Simulation summary

DFT-r2SCAN gives hexagonal CaMn2Pt3 (space group P6/mmm) a maximum magnetic moment on an individual atom of 3.95 Bohr magnetons, a magnetization of 0.00 T, an abs(P(E_F)) of 0.0 % and an E(lowest non-FM order) − E(FM) of -14 meV per magnetic atom.
rev-vdW-DF2 predicts that trigonal Zr2Te3I (space group P3m1) (remark: the magnetic order is undecided) has a maximum magnetic moment on an individual atom of 0.25 Bohr magnetons, a magnetization of 0.03 T, an abs(P(E_F)) of 19 % and an E(lowest non-FM order) − E(FM) of 0.0 meV per magnetic atom.
DFT-r2SCAN gives tetragonal Sc2Zr5Cd9 (space group P4/mmm) a maximum magnetic moment on an individual atom of 0.29 Bohr magnetons, a magnetization of 0.04 T, an abs(P(E_F)) of 21 % and an E(lowest non-FM order) − E(FM) of 7 meV per magnetic atom.
r2SCAN+rVV10 gives cubic La3Sn (space group Pm-3n) a maximum magnetic moment on an individual atom of 0.20 Bohr magnetons, a magnetization of 0.10 T, an abs(P(E_F)) of 6 % and an E(lowest non-FM order) − E(FM) of 10 meV per magnetic atom.
r2SCAN+U predicts that cubic CdNiO2 (space group Fd-3m) has a maximum magnetic moment on an individual atom of 1.70 Bohr magnetons, a magnetization of 0.00 T and an E(lowest non-FM order) − E(FM) of -6 meV per magnetic atom.
DFT-r2SCAN gives L12 MnPt3 (space group Pm-3m) a maximum magnetic moment on an individual atom of 4.06 Bohr magnetons, a magnetization of 0.89 T, an abs(P(E_F)) of 22 % and an E(lowest non-FM order) − E(FM) of 29 meV per magnetic atom. In the lab, MnPt3 (Pm-3m) shows an ordered moment of 3.6 μB (Cu3Au type, for Mn, 77 K, neutron diffraction and magnetization) and a saturation magnetisation of 0.804 T (Cu3Au (L1_2) type, 80 K).
r2SCAN+U gives trigonal Li6V9O8(PO4)4 (space group P-3m1) (remark: the magnetic order is undecided) a maximum magnetic moment on an individual atom of 2.15 Bohr magnetons, a magnetization of 0.20 T and an E(lowest non-FM order) − E(FM) of -161 meV per magnetic atom.
DFT-r2SCAN gives LiSrCo4P4 (space group P4/mmm) (remark: the magnetic order is undecided) a maximum magnetic moment on an individual atom of 0.33 Bohr magnetons, a magnetization of 0.10 T, an abs(P(E_F)) of 29 % and an E(lowest non-FM order) − E(FM) of 0.0 meV per magnetic atom.
r2SCAN+U predicts that orthorhombic Li2VO3 (space group Imm2) has a maximum magnetic moment on an individual atom of 0.68 Bohr magnetons, a magnetization of 0.00 T and an E(lowest non-FM order) − E(FM) of -9 meV per magnetic atom.
r2SCAN+U gives double perovskite Ba2CoWO6 a maximum magnetic moment on an individual atom of 2.65 Bohr magnetons, a magnetization of 0.00 T and an E(lowest non-FM order) − E(FM) of -7 meV per magnetic atom. In experiments on Ba2CoWO6 (Fm-3m), the ordered moment is 2 μB (cubic double perovskite, rock-salt ordered, powder, for Co, 2 K, neutron diffraction) and the saturation moment per atom is 0.21 μB (in a saturating field, 1.6 K, pulsed-field magnetization).
DFT-r2SCAN gives orthorhombic KLi2CuF5 (space group Amm2) a maximum magnetic moment on an individual atom of 0.71 Bohr magnetons, a magnetization of 0.00 T and an E(lowest non-FM order) − E(FM) of -78 meV per magnetic atom.
DFT-r2SCAN predicts that cubic UBeB12 (space group F-43m) has a maximum magnetic moment on an individual atom of 1.22 Bohr magnetons, a magnetization of 0.00 T, an abs(P(E_F)) of 0.0 % and an E(lowest non-FM order) − E(FM) of -27 meV per magnetic atom.
r2SCAN+rVV10 predicts that Ti3NiN (space group I4/mcm) (remark: the magnetic order is undecided) has a maximum magnetic moment on an individual atom of 0.06 Bohr magnetons, a magnetization of 0.05 T, an abs(P(E_F)) of 11 % and an E(lowest non-FM order) − E(FM) of 0.0 meV per magnetic atom.
DFT-r2SCAN gives ScZrTiAl3 (space group R-3m) a maximum magnetic moment on an individual atom of 0.78 Bohr magnetons, a magnetization of 0.15 T and an abs(P(E_F)) of 12 %.
DFT-r2SCAN predicts that cubic ThCoH3 (space group Pm-3m) has a maximum magnetic moment on an individual atom of 1.11 Bohr magnetons, a magnetization of 0.00 T, an abs(P(E_F)) of 0.0 % and an E(lowest non-FM order) − E(FM) of -67.6 meV per magnetic atom.
r2SCAN+U predicts that CuCr2O4 (space group I41/amd) has a maximum magnetic moment on an individual atom of 2.40 Bohr magnetons and a magnetization of 0.82 T. In the lab, it shows an ordered moment of 2.61 μB (for Cr, the total of its ferrimagnetic and antiferromagnetic components, at 2 K, by neutron diffraction, on a powder) and a saturation moment per atom of 0.071 μB (tetragonally distorted normal spinel).
r2SCAN+U gives monoclinic Li3CuMnO5 (space group C2/m) a maximum magnetic moment on an individual atom of 2.59 Bohr magnetons, a magnetization of 0.00 T and an E(lowest non-FM order) − E(FM) of -8 meV per magnetic atom.
DFT-r2SCAN predicts that tetragonal LaYAg2 (space group P4/mmm) (remark: the magnetic order is undecided) has a maximum magnetic moment on an individual atom of 0.07 Bohr magnetons, a magnetization of 0.01 T, an abs(P(E_F)) of 10 % and an E(lowest non-FM order) − E(FM) of 1 meV per magnetic atom.
DFT-r2SCAN predicts that PuCo6Ni6B6 (space group R-3m) has a maximum magnetic moment on an individual atom of 4.83 Bohr magnetons, a magnetization of 0.09 T, an abs(P(E_F)) of 42 % and an E(lowest non-FM order) − E(FM) of 13 meV per magnetic atom.
r2SCAN+rVV10 predicts that monoclinic TlFe3Te3 (space group P21/m) has a maximum magnetic moment on an individual atom of 3.01 Bohr magnetons, a magnetization of 0.00 T, an abs(P(E_F)) of 0.0 % and an E(lowest non-FM order) − E(FM) of -5 meV per magnetic atom.
DFT-PBE predicts that Fe3Pd2Zn (space group P-3m1) has a maximum magnetic moment on an individual atom of 2.94 Bohr magnetons, a magnetization of 1.25 T, an abs(P(E_F)) of 59 % and an E(lowest non-FM order) − E(FM) of 20 meV per magnetic atom.
DFT-r2SCAN gives orthorhombic YPaIr2Ge4 (space group Immm) a maximum magnetic moment on an individual atom of 0.63 Bohr magnetons, a magnetization of 0.00 T, an abs(P(E_F)) of 0.0 % and an E(lowest non-FM order) − E(FM) of -12.4 meV per magnetic atom.
DFT-r2SCAN gives tetragonal Ti2V3Ga3 (space group I4/m) a maximum magnetic moment on an individual atom of 1.64 Bohr magnetons, a magnetization of 0.00 T and an abs(P(E_F)) of 0.0 %.
r2SCAN+U gives orthorhombic Pb2FeVO6 (space group Amm2) a maximum magnetic moment on an individual atom of 3.89 Bohr magnetons, a magnetization of 0.00 T and an E(lowest non-FM order) − E(FM) of -139.1 meV per magnetic atom.